DFT results

We ran PBEsol on orthorhombic Ga3AlNAs3 in Pmm2 and found that its volume is 19.0 Å³ per atom.
When tetragonal ZnGa2SiAs4 in I-42m (ε_biax = +2% in the (100) plane) is calculated with PBEsol, the volume is 22.4 Å³ per atom.
We ran PET-MAD-S 1.6+D3(BJ) (machine-learned potential) on CuAu-ordered GaAlN2 and found that its volume is 10.8 Å³ per atom.
We ran PBEsol on Cs2CaI4 in I4/mmm (+1.6% biaxial strain in the (001) plane) and found that its volume is 50.4 Å³ per atom.
We ran MACE-MPA-0 (machine-learned potential) on trigonal KBaBiI6 in P312 and found that its volume is 53.3 Å³ per atom.
We ran r2SCAN on monoclinic KLi2SbSeS3 in Cm and found that its volume is 24.9 Å³ per atom.
We ran SevenNet-l3i5 (machine-learned potential) on tetragonal PdIn2 in I4/mcm and found that its volume is 21.0 Å³ per atom.
We ran HSE06 on trigonal Zr3C2N in P-3m1 and found that its volume is 12.6 Å³ per atom.
We ran HSE06 on orthorhombic iron distannide in Fmmm and found that its volume is 19.9 Å³ per atom. As measured, FeSn2 (I4/mcm) has a volume of 18.97 Å³/atom (diffraction).
We ran LDA on tetragonal RuPtNiAl3 in P4mm and found that its volume is 12.8 Å³ per atom.
When orthorhombic SrIn4AgPd2 in Immm is calculated with r2SCAN+SOC, the volume is 22.4 Å³ per atom.
When Nb3Ta2Mo in Amm2 is calculated with LDA, the volume is 16.9 Å³ per atom.
When tetragonal Cu2IrAg in P4/mmm is calculated with HSE06, the volume is 13.6 Å³ per atom.
We ran HSE06 on tetragonal YScSe2 in P4/mmm and found that its volume is 22.1 Å³ per atom.
We ran r2SCAN+SOC on trigonal Ru7Rh2 in P-31m and found that its volume is 13.6 Å³ per atom.
We ran r2SCAN+D3(BJ) on 2H-tin disulfide (ε_[11-20] = -0.8%, uniaxial) and found that its volume is 22.9 Å³ per atom.
When tetragonal TiRhAg2 in I4/mmm (at 4.5 gigapascals) is calculated with r2SCAN, the volume is 15.2 Å³ per atom.
We ran PBEsol on tetragonal Mo2PtRh in P4/mmm and found that its volume is 14.6 Å³ per atom.
When trigonal CdSb2 in P-3m1 is calculated with r2SCAN, the volume is 28.2 Å³ per atom.
When triclinic C2ClNO in P-1 (at 1.5 gigapascals) is calculated with SCAN+rVV10, the volume is 14.7 Å³ per atom.
When hexagonal bismuth selenochloride in P6_3mc is calculated with optB86b-vdW, the volume is 29.7 Å³ per atom.
When Hf4CN3 in Amm2 is calculated with PBEsol, the volume is 12.0 Å³ per atom.
When orthorhombic Na2AlI3 in Immm is calculated with PBEsol, the volume is 33.5 Å³ per atom.
When trigonal Ba2ZnF6 in P-3m1 is calculated with r2SCAN, the volume is 14.5 Å³ per atom.